Calculated properties

## w-BN, +3% uniaxial strain along [11-20]
GGA-PBE results
calculated minimum vertical band gap: 7.828 eV
expt.: BN (hexagonal (layered), P63/mmc): smallest direct gap 6.42 eV (film, 300 K, photocurrent excitation spectroscopy)

## InLaNb₂O₇ (I-4m2)
r²SCAN results
calculated E_gap: 0.62 eV

## Ga₅PAs₂Sb₂ (Cm)
mBJ results
effective mass of electrons: 0.07 m0

## Zr₄S₄Te₃Se, two-dimensional structure
LDA results
work function: 5.08 eV